Calculated properties

## tetragonal ordered Sn0.3Si0.7 in #119
r²SCAN results
density ρ: 3.820 g cm⁻³
mean nearest-neighbour distance: 2.471 Å
unit cell dimension a: 4.060 Å
cell length c: 29.15 Å
Sn-site bond length averaged over the 4 nearest neighbours: 2.680 Å

## monoclinic LaAcCs2Se3S in #6
HSE results
density ρ: 5.092 g cm⁻³
mean nearest-neighbour distance: 3.164 Å
unit cell dimension a: 7.825 Å
unit-cell parameter b: 4.514 Å
cell length c: 8.708 Å
conventional-cell β: 107.2 degrees

## orthorhombic AlLu2Si2 in #71
r²SCAN results
density ρ: 7.621 g cm⁻³
mean nearest-neighbour distance: 2.632 Å
unit cell dimension a: 3.998 Å
unit-cell parameter b: 5.624 Å
cell length c: 8.395 Å
Lu-site bond length averaged over the 15 nearest neighbours: 3.203 Å
experiment: a = 4.001, b = 5.662, c = 8.416 Å (single crystal, single-crystal X-ray diffraction, on the paper's own axes)

## tetragonal ZrSiO4 in #119
HSE results
density ρ: 2.187 g cm⁻³
mean nearest-neighbour distance: 1.674 Å
unit cell dimension a: 8.226 Å
Zr-site bond length averaged over the 4 nearest neighbours: 1.942 Å
experiment: ZrSiO4 (zircon, I41/amd): density 4.7 g/cm³ (298 K)

## trigonal C2NbMo3 in #164
r²SCAN results
density ρ: 8.721 g cm⁻³
mean nearest-neighbour distance: 2.126 Å
unit cell dimension a: 6.149 Å
cell length c: 4.707 Å
average distance from Mo to its 3 nearest neighbors: 2.120 Å
average distance from Nb to its 3 nearest neighbors: 2.163 Å

## cubic RhTi2 in #227
r²SCAN results
density ρ: 7.283 g cm⁻³
mean nearest-neighbour distance: 2.665 Å
unit cell dimension a: 7.129 Å
Ti-site bond length averaged over the 6 nearest neighbours: 2.520 Å
experiment: RhTi2 (phase not stated): density 6.76 g/cm³

## Zr3ZnAl2 in P4/mmm
r²SCAN results
density ρ: 5.750 g cm⁻³
mean nearest-neighbour distance: 2.958 Å
unit cell dimension a: 3.038 Å
cell length c: 12.30 Å
Zr-site bond length averaged over the 14 nearest neighbours: 3.150 Å

## monoclinic ReW2S5Te in #8
r2SCAN+D3(BJ) results
density ρ: 7.970 g cm⁻³
mean nearest-neighbour distance: 2.422 Å
unit cell dimension a: 15.81 Å
unit-cell parameter b: 3.272 Å
cell length c: 7.473 Å
conventional-cell β: 114.8 degrees

## cubic In2Co6CN in #225
r²SCAN results
density ρ: 8.991 g cm⁻³
mean nearest-neighbour distance: 2.073 Å
unit cell dimension a: 7.664 Å
average distance from N to its 6 nearest neighbors: 1.913 Å
average distance from C to its 6 nearest neighbors: 1.919 Å

## Sb2Ga2PAs3 in Pmm2
r²SCAN results
density ρ: 4.910 g cm⁻³
mean nearest-neighbour distance: 2.519 Å
unit cell dimension a: 4.025 Å
unit-cell parameter b: 4.102 Å
cell length c: 13.09 Å
Sb-site bond length averaged over the 4 nearest neighbours: 2.781 Å

## cubic Co3Ge in #221
r²SCAN results
remark: doubtful
density ρ: 8.940 g cm⁻³

## monoclinic Na2SrSiSSe3 in #8
r²SCAN results
density ρ: 3.640 g cm⁻³
mean nearest-neighbour distance: 2.458 Å
unit cell dimension a: 7.552 Å
unit-cell parameter b: 10.77 Å
cell length c: 6.109 Å
conventional-cell β: 127.7 degrees

## Rb2BaMgSb2 in P-4m2
r²SCAN results
density ρ: 3.748 g cm⁻³
mean nearest-neighbour distance: 3.427 Å
unit cell dimension a: 5.414 Å
cell length c: 8.706 Å
Ba-site bond length averaged over the 4 nearest neighbours: 3.269 Å

## hexagonal Rh5Mg in #189
r²SCAN results
density ρ: 10.60 g cm⁻³
mean nearest-neighbour distance: 2.691 Å
unit cell dimension a: 4.718 Å
cell length c: 4.381 Å
Rh-site bond length averaged over the 12 nearest neighbours: 2.708 Å

## PbCd5Te6 in R3
HSE results
density ρ: 5.706 g cm⁻³
mean nearest-neighbour distance: 2.857 Å
unit cell dimension a: 8.224 Å
cell length c: 22.88 Å
Te-site bond length averaged over the 4 nearest neighbours: 2.898 Å

## chalcopyrite FeAgSe2
HSE results
density ρ: 5.417 g cm⁻³
mean nearest-neighbour distance: 2.462 Å
unit cell dimension a: 5.965 Å
cell length c: 11.08 Å
Se-site bond length averaged over the 2 nearest neighbours: 2.393 Å